NbTaCN (P4/mmm) (uniaxial strain ∥ [001]: +3%) was studied in PET-OMAD-S (machine-learned potential), where its V/N equals 10.9 Å³/atom. Ni2CoRuGe4 (Pm) (+3% (001) biaxial strain) was studied in PBEsol, where its V/N equals 13.9 Å³/atom. Ga2InGdO6 (Cm) was studied in SevenNet-l3i5 (machine-learned potential), where its V/N equals 13.0 Å³/atom. Zn2GeSiN4 (Pc) (+2.25% (001) biaxial strain, out-of-plane dimension fixed) was studied in PBE+D3, where its electron effective mass m* equals 0.24 m_e. Within LDA, VTaNb2N4 (P-6m2) (P-6m2 order with 9% unlike pairs) is found to have a density of states N(E) averaged over approximately E_F ± 0.4 eV of 0.180 states/eV per atom. Within GLLB-SC, a freestanding sheet of GaIn3Se3S (ε_biax = +2.4% in plane) is found to have a calculated direct gap E_g,dir of 2.649 eV. In the lab, unstrained PbSe (Fm-3m) shows a zone-centre TO phonon of 44 cm⁻¹ (300 K). Within PET-MAD-S 1.6 (machine-learned potential), lead(II) selenide (Fm-3m) (in the unit cell of PbS) (remark: without LO-TO splitting) is found to have a highest Γ-point phonon frequency of 84 cm-1. ZrAl2BaO6 (R32) (external pressure of 2 GPa) was studied in PBE, where its (V − V_0)/V_0 equals -1.255 %. Within PBEsol, cadmium tin phosphide (R3m) (uniaxially strained by -2.4% along [1-100], zero transverse strain) is found to have an average nearest-neighbour interatomic distance of 2.481 Å, a shortest bond length from Cd to its first coordination sphere of 2.463 Å and a maximum first-shell bond length around cadmium of 2.602 Å. Within PBEsol, RuNi (P4/mmm) is found to have a heat of formation of 0.17 eV/atom. When InTe (Fm-3m) is measured, the volume is 29.22 Å³/atom (diffraction). B2 indium monotelluride was studied in r²SCAN, where its V/N equals 28.8 Å³/atom. Experimentally, MoB2 (P6/mmm) has a = 3.05, c = 3.113 Å (AlB2 type) and a density of 8 g/cm³ (hexagonal). α-molybdenum diboride was studied in PBEsol, where its a-axis length equals 3.017 Å, its lattice parameter c equals 3.283 Å, its mass density equals 7.546 g/cc, its average nearest-neighbour interatomic distance equals 1.959 Å, its shortest bond length from B to its first coordination sphere equals 1.742 Å and its maximum first-shell bond length around boron equals 1.742 Å. Zr2YKO6 (P4/mmm) was studied in MACE-MPA-0 (machine-learned potential) (remark: without LO-TO splitting), where its highest Γ-point phonon frequency equals 802 cm-1. Within PBE+D3(BJ), ZrBaTe6 (Amm2) is found to have a V/N of 30.2 Å³/atom. Within PBE0@PBE, GaInAl2O6 (P-3m1) (uniaxial strain ∥ [0001]: +0.75%) is found to have a calculated VBM–CBM gap of 5.29 eV. Within PBE, InSc2YN4 (R3m) (-0.75% (0001) biaxial strain) is found to have an out-of-plane strain normal to (0001) of 0.366 %.